Simulation summary

Within HSE06@PBE, Cs2PbSe3 in C2/m is found to have a calculated smallest direct gap of 1.701 eV.
trigonal Al2 As2 Ga1 P1 in P3m1, trigonal (uniaxial strain ε = -1% along [0001]) was studied in GW (G0W0 from LDA), where its calculated smallest direct gap equals 2.000 eV.
Within PBE, rhombohedral Hf3 N8 Sn3 in R-3m, rhombohedral (remark: doubtful: the gap is so narrow that the bands may be crossed or inverted) is found to have a calculated smallest direct gap of 0.107 eV.
Within GW (G0W0 from LDA), HfSnS4 in P-3m1 (at 2 GPa) is found to have a calculated smallest direct gap of 2.436 eV.
trigonal Cd3 Mg1 O6 Zn2 in P31m, trigonal (uniaxial strain ε = +1% along [11-20]) was studied in PBE0@PBE, where its calculated smallest direct gap equals 2.468 eV.
rock-salt AgBr in Fm-3m (at 4 GPa) was studied in GW (G0W0 from PBE), where its calculated smallest direct gap equals 3.926 eV. Experimentally, AgBr (phase not stated) at ambient pressure has a smallest direct gap of 4.44 eV (4.2 K, exciton peak plus binding energy, optical absorption).
Within r²SCAN+rVV10, tetragonal As1 In5 P4 in I-4, tetragonal is found to have a calculated smallest direct gap of 0.681 eV.
Within PBEsol, antifluorite dilithium sulfide is found to have a calculated smallest direct gap of 4.089 eV.
tetragonal Ba2 Nb1 O6 Sc1 in P4/mmm, tetragonal (+1% strain along [110], no Poisson relaxation) was studied in PBEsol, where its calculated smallest direct gap equals 0.687 eV.
Within PBE, monoclinic Ga1 In3 P4 in Cm, monoclinic (biaxially strained by -1% in the (100) plane) is found to have a calculated smallest direct gap of 0.530 eV. Measurements on In0.75Ga0.25P (P63mc) find a band gap of 1.6 eV (nanostructure, 10 K, photoluminescence assigned to band-to-band emission).
tetragonal Hf1 O6 Pb1 Sr2 in P4/mmm, tetragonal was studied in HSE06, where its calculated smallest direct gap equals 2.318 eV.
rhombohedral In1 Sb1 Se2 Te1 in R3m, rhombohedral (keeping the BiSbSe2Te lattice) was studied in LDA, where its calculated smallest direct gap equals 0.948 eV.
Within GW (G0W0 from PBE), tetragonal Al2 O6 Pb1 Zr1 in P4/mmm, tetragonal is found to have a calculated smallest direct gap of 3.937 eV.
cubic trisodium arsenide in Fm-3m, cubic was studied in r²SCAN+D3(BJ), where its calculated smallest direct gap equals 0.999 eV.
Within PBE0@PBE, MgCd3S4 in Amm2 is found to have a calculated smallest direct gap of 3.090 eV.
zinc-blende lithium bromide was studied in GW (G0W0 from PBE), where its calculated smallest direct gap equals 7.547 eV. In experiments on LiBr (rock salt, Fm-3m), the band gap is 7.6 eV (mostly low-temperature values).
A two-dimensional structure of aluminium nitride was studied in revPBE+D3(BJ), where its calculated smallest direct gap equals 3.964 eV.
GeSnSSe in R3m was studied in GW (G0W0 from PBE) (remark: doubtful: the gap is so narrow that the bands may be crossed or inverted), where its calculated smallest direct gap equals 0.135 eV.
Within PBE0, trigonal Ga1 N2 Sc1 in P3m1, trigonal is found to have a calculated smallest direct gap of 4.227 eV.
orthorhombic indium selenobromide in Pnma, orthorhombic was studied in MS2, where its calculated smallest direct gap equals 1.512 eV.
monoclinic Ge1 S2 Se2 Si1 in C2, monoclinic was studied in HSE06@PBE, where its calculated smallest direct gap equals 2.645 eV.
Within PBE, orthorhombic Hf2 O6 Ti1 in Immm, orthorhombic is found to have a calculated smallest direct gap of 1.666 eV.
Within PBE, Mg2GeSnN4 in Pc is found to have a calculated smallest direct gap of 1.717 eV.
Within HSE06@PBE, rhombohedral Ba2 Cl1 P1 in R-3m, rhombohedral (uniaxial strain ε = +1.5% along [1-100]) is found to have a calculated smallest direct gap of 1.674 eV.
cubic lead(II) zirconate was studied in PBEsol, where its calculated smallest direct gap equals 2.360 eV.
ScAlO3 in R3c (on the lattice of GaAlO3) was studied in WC, where its calculated smallest direct gap equals 4.987 eV.
Within MS2, hexagonal Al1 B1 N2 in P-6m2, hexagonal (at 1.5 GPa) is found to have a calculated smallest direct gap of 2.622 eV.
monoclinic Ge1 Si11 in C2, monoclinic (+2.25% shear deformation between [100] and [010]) was studied in HSE06@PBE, where its calculated smallest direct gap equals 1.083 eV.
Within r2SCAN, ZrCuSiAs-type LaMnAsO in P4/nmm (at 4 GPa) is found to have a calculated smallest direct gap of 1.194 eV. As measured, LaMnAsO (tetragonal, P4/nmm) at ambient pressure has a band gap of 1.07 eV (ceramic, DC resistivity).
Within PBE, LiMgAs in F-43m (+1.5% uniaxial strain along [001]) is found to have a calculated smallest direct gap of 1.550 eV.
A sheet of BiSbSe2Te (+1% biaxial strain in its plane) was studied in optB86b-vdW, where its calculated smallest direct gap equals 1.119 eV.
Within HSE06, orthorhombic N2 S1 Ti2 in Cmc21, orthorhombic is found to have a calculated smallest direct gap of 2.303 eV.